rhombohedral Co4P4Se3S (R3) by PBEsol (remark: doubtful) -> static dielectric constant 29.9
GeGa2O4 (Ama2), -1% biaxial strain in the (010) plane by r2SCAN -> static dielectric constant 9.3
trigonal KLiPdF6 (P312), in the RbLiPdF6 lattice by r2SCAN -> static dielectric constant 5.4
Na4SiCN4 (C2/m) by PBEsol (remark: doubtful) -> static dielectric constant 9.8
rhombohedral CaSc2HfO6 (R-3) by r2SCAN -> static dielectric constant 14.7
orthorhombic Mg2CdHgS2Se2 (Pmm2), biaxial ε∥ = +3%, (010) plane by PBEsol (remark: doubtful) -> static dielectric constant 11.1
trigonal RbMgScCl6 (P312) by r2SCAN -> static dielectric constant 5.8
tetragonal Ag2ScBO4 (I-4) by r2SCAN -> static dielectric constant 10.4
B8 magnesium telluride, biaxial ε∥ = +0.5%, (0001) plane by AM05 -> static dielectric constant 19.4 [experiment: unstrained MgTe (β, wurtzite, P63mc): static permittivity 6.1]
trigonal Lu2SSeH2 (P-3m1) by PBEsol -> static dielectric constant 15.9
scheelite-type BaMoO4 (I41/a) by PBEsol -> static dielectric constant 10.1 [experiment: static permittivity 9.84 (microwave dielectric measurement)]
double perovskite strontium aluminum tantalate by r2SCAN+D3(BJ) -> static dielectric constant 22.3 [experiment: static permittivity 12]
monoclinic K2CaSnO4 (P2/m) by PBEsol -> static dielectric constant 12.1
rhombohedral RbCd2BO3Cl2 (R32) by r2SCAN -> static dielectric constant 5.7
monoclinic K2Al2Se3Te (C2) by r2SCAN -> static dielectric constant 8.7
monoclinic K2CaMg2Te4 (C2/m) by PBEsol -> static dielectric constant 10.6
cubic Ba2LuPO6 (Fm-3m) by PBEsol -> static dielectric constant 20.5
cubic BaSrGa4O8 (F-43m) by PBEsol -> static dielectric constant 14.0
triclinic CsC4N3 (P-1) by PBEsol -> static dielectric constant 3.8
ScInS3 (R3c), on the lattice of ScBiS3 by r2SCAN -> static dielectric constant 28.7
CuBOSe (Cc) by PBEsol (remark: doubtful) -> static dielectric constant 16.1
HfGeO4 (I41/amd) by PBEsol -> static dielectric constant 13.9
rhombohedral Sr2BiI (R-3m) by PBEsol (remark: doubtful) -> static dielectric constant 13.9
orthorhombic La4O4TeS (Cmmm) by r2SCAN+D4 -> static dielectric constant 34.6